Computed values

As measured, SnO2 (Pbcn) has a band gap of 3.74 eV (film, optical transmission). With hybrid DFT (HSE06), we obtain for alpha-PbO2-type tin dioxide (remark: doubtful: two programs disagree under PBEsol) a computed E_g (direct) of 3.196 eV.
Calculations on Ti4RuFe3 [I4/mmm] (-2.25% biaxial strain in the (001) plane) with DFT (PBEsol) yield a density of electronic states g(E) within roughly 0.4 eV on either side of the Fermi level of 0.472 states/eV per atom, a strain energy of 20.44 meV per atom and an average in-plane normal stress (+ tensile, − compressive) of -11.04 GPa.